When strontium nitride fluoride (space group R-3m, No. 166) is calculated with HSEsol, the cell volume per atom is 18.3 Å3/atom. When Ir2GdB2 (space group Fddd, No. 70) is calculated with PBE, the cell volume per atom is 14.9 Å3/atom. Experiment gives it a volume of 14.56 Å³/atom (diffraction). We ran r2SCAN on ThCaF6 (space group P2_1/m, No. 11) and found that its cell volume per atom is 13.2 Å3/atom. We ran PBEsol on PbHgBa (space group P6_3/mmc, No. 194) and found that its cell volume per atom is 33.5 Å3/atom.